DFT results

With LDA, we obtain for rock-salt HfN (space group Fm-3m) (at 10 GPa) a density of electronic states g(E) within roughly 0.2 eV on either side of the Fermi level of 0.281 states/eV per atom, a mean carrier speed at the Fermi energy of 11.61 10⁵ m/s, a free-carrier plasma energy averaged over all directions of 9.721 eV and a (ρλ)_avg over directions of 6.267 10⁻¹⁶ Ω m². Experimentally, HfN (Fm-3m) has a plasma energy of 8.09 eV (film, 295 K, Drude-Lorentz fit to published optical spectra).